Simulation summary

Calculations on rhombohedral Mg2HfTiO6 (magnesium hafnium titanium oxide) (space group R3) (-0.75% uniaxial strain along [0001]) with PBEsol yield an atomic volume of 10.7 A^3/atom.
Calculations on monoclinic Si2STe2Se (space group Cm) with LDA yield a hole eff. mass (directional harmonic avg.) of 1.091 m_0, a Γ-point frequency of the computational cell's topmost phonon branch of 528.7 cm-1 and an energy relative to the composition-weighted average of Si2SSe3 and Si2STe3 in their Cm forms of 7.970 meV atom⁻¹.
Calculations on cubic Al3BN4 (space group P-43m) with r²SCAN+D4 yield a static k value of 9.6.
With GW (G0W0@HSE06), we obtain for cubic Rb2NaAsCl6 (space group Fm-3m) an absorption edge at α = 10 μm⁻¹ of 5.545 eV, a R(589 nm) of 8.042 %, a real refractive index (589 nm) of 1.792, an absorption index k at 589 nm of 0.000, a real refractive index (193 nm) of 2.214 and an absorption index k at 193 nm of 1.275.
With DD-r²SCANH, we obtain for rhombohedral Al4C3 (space group R-3m) (-3% biaxial strain in the (10-10) plane) a calculated E_gap of 2.03 eV. In experiments on unstrained Al4C3 (R-3m), the band gap is 2.3 eV (single crystal, optical absorption).
Calculations on In5GaN5As (space group P3m1) with PBEsol yield an enthalpy of formation of 0.04 eV per atom.
Calculations on orthorhombic PtBiTe (platinum bismuth telluride) (space group Pmn2_1) with r²SCAN+SOC yield an electronic DOS in a window of about ±0.2 eV centered on the Fermi energy of 0.533 states/eV per atom.
Calculations on chalcopyrite ZGP (+3.38% shear strain between [100] and [001]) with r²SCAN+D3(BJ) yield a calculated E_gap of 1.21 eV. Measurements on unstrained ZnGeP2 (I-42d) find a band gap of 2.0 eV (single crystal, absorption edge and electroreflectance).
Calculations on tetragonal LuGa2Ge2 (lutetium gallium germanide) (space group I4/mmm) with PBEsol yield an atomic volume of 19.7 A^3/atom.
Calculations on CuZrP2 (space group P4/nmm) with vdW-DF-cx yield an enthalpy of formation of -0.85 eV per atom.
Calculations on orthorhombic Sr2CdBiSb (strontium cadmium bismuth antimonide) (space group Cmc2_1) with LDA yield a calculated lowest direct bandgap of 0.236 eV.
Calculations on tetragonal intermetallic Nb2RuCo (space group P4/mmm) with HSE06 yield an atomic volume of 14.7 A^3/atom.